Calculated properties

Within hybrid DFT (HSE06), In<sub>4</sub>ZrSe<sub>6</sub> (No. 164) is found to have a calculated band gap of 1.00 eV.
ordered In<sub>0.75</sub>Ga<sub>0.25</sub>Bi (100) (No. 215) was studied in RPBE, where its work function equals 4.02 eV.
Ba<sub>2</sub>CdTe<sub>3</sub> (101) (No. 62) was studied in r2SCAN+rVV10, where its surface energy equals 0.48 J/m².
Within r2SCAN+rVV10, In<sub>3</sub>SbSe<sub>3</sub> (No. 62) is found to have a density of 6.00 g/cm³, an energy above competing phases of 6 meV/atom and a cohesive energy of 3.25 eV/atom.
Within DFT (r2SCAN), interstitial H in Ta4WC5 (I4/m) is found to have a binding energy of one added H atom of -1.81 eV, a volume that one added H atom takes up of 6.6 Å³ and a change of the cell's net moment with one H atom added of 0.00 μB.
PtSbSiS4Br3 (P-1) was studied in r2SCAN+rVV10, where its volume equals 25.6 Å³ per atom.
Within DFT (r2SCAN), Ni<sub>2</sub>Cu<sub>49</sub>Ge<sub>6</sub> (No. 148) is found to have a magnetic moment of 0.00 μB per atom.
When Fe (γ, Fm-3m) is measured, the work function is 4.31 eV (thermionic). Within DFT (r2SCAN), fcc iron (100) is found to have a work function of 4.55 eV.
Be<sub>3</sub>Al<sub>4</sub>O<sub>9</sub> (No. 1) was studied in hybrid DFT (HSE06), where its calculated band gap equals 6.81 eV.
In the lab, HfO2 (P21/c) shows a volume of 11.53 Å³/atom (diffraction). hafnium oxide (No. 148) was studied in SCAN, where its volume equals 12.3 Å³ per atom.
TiGe<sub>23</sub>N<sub>32</sub> (No. 166) was studied in r2SCANh, where its calculated band gap with spin-orbit coupling equals 2.91 eV, its density equals 6.53 g/cm³ and its energy above competing phases equals 127 meV/atom.
cesium orthovanadate (No. 62) was studied in DFT (r2SCAN), where its density equals 4.53 g/cm³, its energy above competing phases equals -141 meV/atom and its cohesive energy equals 4.62 eV/atom.
Ni3BeSi2 (P-3m1) was studied in DFT (PBEsol), where its formation energy equals -0.55 eV per atom.
F on O's site in Rb3AlO3 (P-1) was studied in a hydrogen-like model (on r2SCAN's band mass) (remark: a hydrogen-like estimate), where its defect's deepest level by HSE06, from the nearer band edge equals 0.11 eV and its dopant donor level below the conduction-band bottom, by HSE06 equals 0.11 eV.
Within DFT (r2SCAN), Li<sub>5</sub>Zn<sub>2</sub>GaN<sub>4</sub> (213) (No. 82) is found to have a surface energy of 1.27 J/m².
Within DFT (r2SCAN), Cs<sub>4</sub>TeO<sub>5</sub> (No. 5) is found to have a formation energy of -1.54 eV per atom.